According to r²SCAN, intermetallic Ba₃In₂Sn₂ in Immm has a volume of 38.5 Å³ per atom.

According to r²SCAN, Ag2Au2Zn in Cmc21 has a volume of 17.2 Å³ per atom.

At the r²SCAN level, intermetallic YSc₁₅Zr₄ in P4/mmm shows a volume of 24.9 Å³ per atom.

According to r²SCAN, SrPtGeO₆ in P3̄1c has a volume of 13.5 Å³ per atom.

According to r²SCAN, intermetallic RhPt₂Ag in R3̄m has a volume of 15.3 Å³ per atom.

At the r²SCAN+rVV10 level, Ra₂CeS₄ (radium cerium sulfide) in Pbam shows a volume of 31.3 Å³ per atom.

According to r²SCAN, samarium iron nitride in R3̄m has a volume of 12.6 Å³ per atom.

At the r²SCAN+rVV10 level, Rb₃KCaCl₆ (rubidium potassium calcium chloride) in R3̄c shows a volume of 31.0 Å³ per atom.

At the r²SCAN level, Zr₃O (zirconium oxide) in R32 shows a volume of 18.0 Å³ per atom. In the lab, Zr3O (R-3c) shows a volume of 17.83 Å³/atom (diffraction).

At the r²SCAN level, FeCoGaGe (iron cobalt gallium germanide) in F4̄3m shows a volume of 11.9 Å³ per atom.

At the r²SCAN level, intermetallic MnCoPt₆ in C2/m shows a volume of 14.8 Å³ per atom.

According to r²SCAN+rVV10, La4AuSe2S in P2/m has a volume of 28.0 Å³ per atom.